First-principles data

## FeBi2ScO6 [R3, No. 146]
PBE results
orientationally averaged effective hole mass (harmonic average): 3.344 m0
largest atomic spin magnetic moment: 3.951 μ_B

## Al2GaP3 [Cc, No. 9]
HSE06@PBE results
computed band gap Eg: 2.4 eV

## xenotime YPO4 [I41/amd, No. 141]
MACE-MPA-0 (machine-learned potential) results
volume: 12 Å^3/atom
measured: volume = 11.90 Å³/atom (diffraction)

## Ga2NAs [Cm]
r2SCAN results
unit-cell edge length a: 13.39 angstrom
length of lattice vector b: 3.590 angstrom
cell length c: 8.581 angstrom
mass density: 5.730 g/cc
⟨dNN⟩: 2.121 angstrom
β angle of the conventional unit cell: 105.7 deg

## InAlBN3 [P3m1]
r2SCAN results
unit-cell edge length a: 3.079 angstrom
cell length c: 7.709 angstrom
mass density: 5.107 g/cc
⟨dNN⟩: 1.756 angstrom

## TiSiO4 [P21, No. 4]
PBE results
remark: doubtful
orientationally averaged effective hole mass (harmonic average): 1.783 m0

## LiNbO3 [Pna21]
LDA results
remark: doubtful: it includes the strain energy of another functional's geometry
formation enthalpy: -2.9 eV per atom
measured: LiNbO3 (hexagonal, R3c): formation enthalpy = -2.8299 eV/atom (298 K)

## CoNiCu [Cm], -3% uniaxial strain along [010], other dimensions held
EAM (force field) results
E(ε) − E(0): 9.473 meV per atom
axial stress under uniaxial loading (tensile positive): -9.506 GPa

## VYGe3 [Cmmm, No. 65]
PBE results
net spin moment: 0.0 μB/atom

## Ru2TaTiSi4 [P2/m, No. 10]
PBE results
electronic density of states near the Fermi level (within about 0.2 eV): 0.522 states/eV per atom

## HfZrSiGe [Pmmm, No. 47]
TPSS results
electronic density of states near the Fermi level (within about 0.2 eV): 0.408 states/eV per atom
average electron speed at the Fermi level: 4.394 10⁵ m/s

## TiLaO3 [P3m1, No. 156], lattice fixed to that of LaYO3
r2SCAN results
net spin moment: 0.2 μB/atom
measured: unstrained TiLaO3 (phase not stated): saturation moment per atom = 0.0014 μB (polycrystal, 4.2 K, weak ferromagnet, approximate value)

## WSnNa2O6 [R-3, No. 148]
PBEsol results
C13: 89.49 GPa
C33: 231.1 GPa
C44: 35.29 GPa

## ZnSnO2 [P4mm, No. 99], under 4.5 GPa
optB88-vdW+U results
average electron effective mass: 0.42 m0

## B1 InN
SCAN results
volume: 13 Å^3/atom
measured: InN (P63mc): volume = 15.39 Å³/atom (diffraction)

## L12 Pt3Ti
MACE-MPA-0 (machine-learned potential) results
bulk modulus B0: 251 GPa

## AlBi2ScO6 [R3, No. 146]
SevenNet-0 (machine-learned potential) results
C44: 44.59 GPa
Poisson's ratio (Voigt–Reuss–Hill average): 0.288
isotropic aggregate VP: 4.699 km s⁻¹
isotropic aggregate VS: 2.563 km s⁻¹
Debye temperature derived from elastic moduli: 365.1 K

## Y2La4O9 [R3, No. 146], ε_biax = +1% in the (0001) plane
MACE-MPA-0 (machine-learned potential) results
volume: 16 Å^3/atom

## NbO2 [I41/amd, No. 141]
r2SCAN results
electronic density of states near the Fermi level (within about 0.2 eV): 0.239 states/eV per atom

## LaHO2 [P21/m, No. 11]
PET-MAD-S 1.6 (machine-learned potential) results
volume: 13 Å^3/atom

## Nb4CN3 [Amm2, No. 38], P-6m2 atomic arrangement
LDA results
mass density: 8.333 g/cc
⟨dNN⟩: 2.204 angstrom

## NiKCsF6 [F-43m, No. 216]
PBE results
polycrystalline shear modulus in the Voigt-Reuss-Hill approximation: 4.76 GPa
Hill-averaged Young's modulus: 12.99 GPa
C11: 26.28 GPa
C12: 11.15 GPa
C44: 3.45 GPa

## Ba3HfTi2O9 [P4mm]
PBE+U results
computed band gap Eg: 2.1 eV

## B2 NiAl [Pm-3m], +0.8% biaxial strain in the (110) plane
EAM (force field) results
volume: 11 Å^3/atom
measured: unstrained NiAl (Pm-3m): volume = 11.96 Å³/atom (diffraction)